K4Pd(PO4)2 (P-1) | r2SCAN+rVV10 | heat of formation -2.2 eV/atom
MgV2O5 (Cmcm) | r2SCAN+U | heat of formation -2.6 eV/atom
Ga4SnO8 (C2/m) | r2SCANh | heat of formation -2.0 eV/atom
Sc3IrB7 (Cmcm) | r2SCAN meta-GGA | heat of formation -0.8 eV/atom
TlLaSe2 (R-3m) | r2SCAN meta-GGA | heat of formation -1.7 eV/atom
LiGa (Fd-3m) | r2SCAN meta-GGA | heat of formation -0.4 eV/atom [measured: formation enthalpy = -69 kJ/mol (by direct reaction calorimetry)]
HfCuSiAs (P4/nmm) | rev-vdW-DF2 | heat of formation -0.5 eV/atom
In2V2O7 (I41md) | r2SCAN+U | heat of formation -2.2 eV/atom
2H-SnS2 (P-3m1) | HSE06+D3 | heat of formation -0.5 eV/atom [measured: formation enthalpy = -154 kJ/mol (298 K)]
Pt3Bi2Se2 (I213) | DFT (PBEsol) | heat of formation -0.3 eV/atom
infinite-layer SrCuO2 | r2SCAN+U | heat of formation -2.0 eV/atom
Cs3OsO4 (Pnma) | r2SCAN meta-GGA | heat of formation -1.5 eV/atom
chalcopyrite AgGaSe2 | HSE06 hybrid DFT | heat of formation -0.6 eV/atom [measured: formation enthalpy = -239.4 kJ/mol, or -0.6203 eV/atom (298 K, EMF)]
V5Mn4Ru (P4/mmm), nonmagnetic calculation | r2SCAN meta-GGA | heat of formation -0.2 eV/atom
GaTiTaO6 (P42nm) | r2SCAN meta-GGA | heat of formation -2.9 eV/atom
NaLiO2 (P63/mmc) | r2SCANh | heat of formation -1.4 eV/atom
double perovskite NaBa2ReO6 | r2SCAN meta-GGA | heat of formation -2.5 eV/atom
Ge2SeS2 (Cc) | r2SCAN+rVV10 | heat of formation -0.2 eV/atom
LuMoO4 (C2/c) | r2SCANh | heat of formation -2.9 eV/atom
GeS2 (P63mc) | HSE06+D3 | heat of formation -0.3 eV/atom [measured: GeS2 (P21/c): formation enthalpy = -125 kJ/mol, or -0.431 eV per atom (at 298 K, by fluorine bomb calorimetry)]
Ta2Se (P4/nmm) | vdW-DF3-opt2 | heat of formation -0.5 eV/atom
Sc5Pt3 (P63/mcm) | r2SCAN+rVV10 | heat of formation -1.1 eV/atom
RbCo3O6 (C2/m) | r2SCAN meta-GGA | heat of formation -1.4 eV/atom
hcp Zn | vdW-DF-cx | heat of formation 0.0 eV/atom